Computed values

formula  symmetry  system  method  remark  result  experimental value
Ti2Al3Si  Pm  -  GGA-PBEsol  -  electronic DOS in a window of about ±0.4 eV centered on the Fermi energy 0.604 states/eV per atom; energy relative to the composition-weighted average of TiSi₂ and TiAl₂ in their Cmcm forms 21.53 meV per atom  -
PbSnSSe  R3m  neutral Se interstitial, 28-atom cell, from the pure elements  AM05  doubtful: it includes the strain energy of another functional's geometry  E_f 1.2 eV  -
zinc-blende cadmium selenide  F4̄3m  -  PET-MAD-S 1.6+D3(BJ) (machine-learned potential)  -  polycrystalline longitudinal elastic wave velocity vl 3.531 km s⁻¹; transverse sound velocity vt of the polycrystalline aggregate 1.613 km s⁻¹; ΘD (elastic) 177.4 K  CdSe (P63mc): longitudinal speed of sound 3.63 km/s, transverse speed of sound 1.59 km/s, Debye temperature 180 K
MgZn2O3  P3m1  neutral Zn vacancy (site 2 of 4), 36-atom cell, from the pure elements  GGA-PBE  -  E_f 5.4 eV  -
AgAl  P-6m2  (11-20) surface, 8.8 Å film  GGA-PBEsol  -  surface energy 1.1 J/m²  -
tetragonal Ni₂TlS₂  I4/mmm  -  r²SCAN  -  cell parameter a 3.772 Å; c lattice constant 12.82 Å; density 7.029 g/cm^3; mean nearest-neighbour (NN) spacing 2.452 Å; smallest interatomic separation 2.229 Å  a = 3.792 Å (X-ray diffraction)
rhombohedral Cd₃ZnTe₃Se  R3m  -  GGA-PBEsol  -  harmonic average of the effective mass of holes over crystal directions 0.171 mₑ; G_VRH 14.73 GPa; aggregate Young's modulus Y (VRH) 40.03 GPa; Γ-point frequency of the computational cell's topmost phonon branch 198.4 cm⁻¹; energy relative to the composition-weighted average of Cd₃ZnSe₄ and Cd₃ZnTe₄ in their P4̄3m forms 10.75 meV per atom; ν_VRH 0.358  -
rhombohedral bismuth telluride  R3̄m  -  PBE+D3(BJ)  doubtful: the gap is so narrow that the bands may be inverted  me* 0.08 mₑ  electron mass 0.58 m_e (tetradymite, density-of-states)
tetragonal In₂GaAs₃(1 0 0) slab  I4̄m2  8.3 Å thick layer  LAK  -  E_vac − E_VBM 5.1 eV  -
CrMnTe2  R3m  (11-20) surface, 8.9 Å film  GGA-PBE  -  surface energy 0.3 J/m²  -
CeTe3  Cmcm  -  PBE+D3(BJ)  -  spin polarisation of the electronic states near the Fermi level 82.11 %; maximum local spin moment 0.629 μ_B  -
tetragonal nickel selenide  P4/nmm  free-standing 2D crystal, 1-layer  LDA  doubtful  work function Φ 4.6 eV  -
C40 TaSi2  P6422  (0001) surface, 8.7 Å film  GGA-PBEsol  -  work function Φ 4.2 eV  TaSi2 (P6222): work function 4.71 eV (298 K)
NbS2  P63mc  sheet, 4 layers  GGA-PBEsol  -  work function Φ 5.4 eV  -
InGaSe2  P-3m1  sheet, 1 layer  HSE03  doubtful  E_vac − E_VBM 6.4 eV  -
β-GaAlO3  C2/m  (001) surface, 22.4 Å film  GGA-PBE  -  surface energy 1.9 J/m²  -
trigonal PbSiGe₂(112̄0) slab  P3m1  8.5 Å thick layer  GGA-PBE  -  calculated Eg 0.0 eV  -
tetragonal Al₃AsSb₂  P4̄m2  -  B3LYP  -  calculated largest eigenvalue gap in the neighborhood of the Fermi level 1.877 eV; calculated gap between the highest occupied and lowest unoccupied levels 1.877 eV  -
orthorhombic ZrTiSi₄  Amm2  -  GGA-PBEsol  -  enthalpy of formation -0.7 eV atom⁻¹  -
Hf2Se3S  -  sheet  GGA-PBEsol  -  E_vac − E_VBM 5.6 eV  -
zinc selenide  -  -  GGA-PBE  -  cell parameter a 5.737 Å  a = 5.661 Å (zincblende, 298 K)
tetragonal YTiGe(1 0 0) slab  P4/nmm  6.0 Å thick layer  r²SCAN  doubtful: it includes the strain energy of another functional's geometry  surface energy 1.7 J/m²  -
δ-Al3Ni2  P-3m1  (0001) surface, 9.8 Å film  PW91  -  electronic DOS in a window of about ±0.2 eV centered on the Fermi energy 0.246 states/eV per atom  -
cubic Sr₂ZrSnO₆  Fm3̄m  -  LDA  -  polycrystalline longitudinal elastic wave velocity vl 7.135 km s⁻¹; transverse sound velocity vt of the polycrystalline aggregate 4.015 km s⁻¹; ΘD (elastic) 559.7 K  -